DFT results

1. Mg5ZnO6 [C2/m], (100) surface, 12.8 Å film: PBE surface energy γ 0.9 J/m2
2. gamma-GaSe [R3m], 2D slab, 3 monolayers: r²SCAN+D4 calculated band-gap energy 1.9 eV; vs measured: GaSe (R3m): band gap 3.0 eV (film, doped, 2 layers, 77 K, Scanning tunnelling spectroscopy)
3. fcc Ir [Fm-3m], (110) surface, 4.1 Å film: PBE calculated band-gap energy 0.0 eV; vs measured: bulk Ir (Fm-3m): band gap 0 eV (a metal, no gap)
4. C1 Hf2 N2 Zr1 [I4mm], (110) surface plane, 9.1 Å thin film: r2SCAN average distance from each atom to its closest neighbor 2.188 Å, z_max − z_min of the slab's atomic positions 7.011 Å, minimum distance between any two atoms 2.078 Å
5. In6Al [C2/m], (100) surface, 17.5 Å film: PBE average distance from each atom to its closest neighbor 3.152 Å, z_max − z_min of the slab's atomic positions 15.69 Å, minimum distance between any two atoms 3.028 Å
6. I2 Pb1 [P63mc], V_I× (site 1 of 4), 36-atom simulation cell: PBE+D3(BJ) net μ_spin per cell 1 μB, largest local spin magnetic moment μ_spin 0.103 μB
7. zincblende TiC, (110) surface plane, 11.6 Å thin film: PBE (remark: doubtful: the gap is so narrow that the bands may be crossed or inverted) calculated lowest direct bandgap 0.335 eV
8. Al3P2As [Imm2]: HSE06@PBE calculated band-gap energy 2.1 eV
9. Fe3 Sn1 [P63/mmc], (0001) surface plane, 4.3 Å thin film: WC (remark: doubtful: it includes the strain energy of another functional's geometry) surface energy γ 1.7 J/m2
10. Ba1 Mn2 P2, (101)-oriented film, slab thickness of about 11 Å: PBEsol lattice parameter a 3.751 Å, cell length b 13.15 Å, average distance from each atom to its closest neighbor 2.421 Å, thickness d from the bottommost to the topmost atom 9.638 Å
11. Nb1 S8 W3 [P-6m2], Sb_S (site 3 of 4), sublattice concentration 1/24: PBE+D3(BJ) lattice parameter a 3.196 Å, unit cell dimension c 24.33 Å, average nearest-neighbor distance at the 3-coordinate dopant site 2.772 Å, relative change in mean atomic volume 1.572 %
12. Al1 Ga1 In2 Sb4 [P-4m2], Ti_Ga, sublattice concentration 1/4: PBEsol net μ_spin per cell 0.924 μB, largest local spin magnetic moment μ_spin 0.735 μB